hexagonal CsTi9AlSn2Sb4 in P-6m2
functional: r²SCAN+rVV10
shear modulus: 17 GPa
Young's modulus: 44 GPa

cubic Ba2PdHfO6(211) in Fm-3m
functional: r²SCAN+rVV10
surface energy: 1.88 J/m²

hexagonal EuCuSb in P6_3/mmc
functional: r²SCAN+rVV10
largest atomic moment: 6.86 μB
magnetisation: 1.13 T
size of the spin polarisation at Fermi level: 96 %
lead of parallel spins over the best other order: 20 meV per magnetic atom
measured: saturation moment per atom 2.167 μB (hexagonal ABC-type layered, single crystal, 2 K, magnetisation)

tetragonal Tl4TiO4 in I-4
functional: r²SCAN+rVV10
density: 8.33 g/cm³
energy above competing phases: 74 meV/atom
cohesive energy: 4.41 eV/atom

tetragonal LaGa6(001) in I4/mmm
functional: the study of adsorption in HSE06+D4 (starting from r²SCAN's structures)
adsorption energy of O by HSE06+D4: -0.12 eV

tetragonal ZnAl2Te4 in I-4
functional: HSE06
theoretical least direct gap: 2.55 eV

tetragonal Au4Al3(110) in I4/mmm
functional: r2SCAN
surface energy: 0.69 J/m²

rhombohedral Mg2HfTiO6 in R3
functional: r²SCAN+U
shear modulus: 85 GPa
Young's modulus: 219 GPa

tetragonal RbUN2F in P4/mmm
functional: r2SCAN
shear modulus: 68 GPa
Young's modulus: 170 GPa

triclinic (NH4)6Tl3Mg8RuF27(100) in P1
functional: r2SCAN
surface energy: 0.64 J/m²

rhombohedral Ca4NiO6(12-32) in R-3c, ISPIN = 1
functional: r2SCAN
surface energy: 1.33 J/m²

Ca7Nb2O12 in P2/c
functional: r2SCAN
volume: 13.5 Å³ per atom

trigonal Mg2CdS3 in P-3m1
functional: a hybrid's calculation of manganese's light (HSE06 ΔSCF on r²SCAN+U's structure, scaled to measurement)
energy of Mn²⁺'s emission: 1.86 eV

orthorhombic Ni5Pd(151) in Cmmm
functional: r2SCAN
work function: 4.61 eV

orthorhombic ordered Cd0.25Zn0.75O(100) in Pmn2_1
functional: r2SCAN
surface energy: 1.08 J/m²

HgF2·H2O in Pnma
functional: r²SCAN+rVV10
formation energy: -1.34 eV per atom

hexagonal Pd3Ga(20-21) in P6_3/mmc
functional: r2SCAN
work function: 4.74 eV

monoclinic Ta17Zn5 in P2/m
functional: PBEsol
theoretical band gap: 0.00 eV

trigonal Sr6Cr2Ge3WO18 in P-3m1
functional: r2SCAN
volume: 11.5 Å³ per atom

hexagonal Sr3AlP3 in P6_3/m
functional: r2SCAN
theoretical band gap: 1.50 eV

rhombohedral ScAl2Te4 in R-3m
functional: optB88-vdW
volume: 31.4 Å³ per atom

IrOsSbTeSeS in Pc
functional: r²SCAN+rVV10
formation energy: -0.36 eV per atom

Ag2MgGeO4 in Pc
functional: r2SCAN
density: 5.67 g/cm³
energy above competing phases: 39 meV/atom
cohesive energy: 4.32 eV/atom

monoclinic VO2(110) in C2/m, on: cation
functional: r²SCAN+U
adsorption energy of H2O on a metal or metalloid ion: -0.86 eV
adsorption energy of NH3 on a metal or metalloid ion: -1.08 eV
adsorption energy of H2O on a metal or metalloid ion less that of NH3: 0.22 eV

hexagonal InAs2O6 in P6_3
functional: HSE06
magnetic moment: 0.00 μB per atom

LiMgInS3 in Imm2
functional: r²SCAN+rVV10
binding energy of a hydrogen-like acceptor: 40.6 meV
orbital radius of a hydrogen-like acceptor: 8.4 Å
binding energy of a hydrogen-like donor: 22.9 meV
orbital radius of a hydrogen-like donor: 15.4 Å
static permittivity that screens a point charge: 20.2

monoclinic Hf2ZrO6 in P2_1/c
functional: r2SCAN
density: 8.64 g/cm³
energy above competing phases: 0 meV/atom
cohesive energy: 7.72 eV/atom

TiWO5 in P4/n
functional: r²SCAN+U+rVV10
magnetic moment: 0.00 μB per atom

W2RuN in P-6m2
functional: r2SCAN
volume: 12.5 Å³ per atom

T2-MgAl2C2 in P-3m1
functional: HSEsol
formation energy: -0.15 eV per atom

tetragonal ScTi2W2NiCu3 in I4mm
functional: r2SCAN
density: 9.70 g/cm³
energy above competing phases: 48 meV/atom
cohesive energy: 5.24 eV/atom
states at Fermi level: 0.58 per eV per atom

orthorhombic V2O4(SeO3) in P2_12_12_1
functional: HSE06
theoretical least direct gap: 4.27 eV
theoretical band gap with spin-orbit coupling: 4.25 eV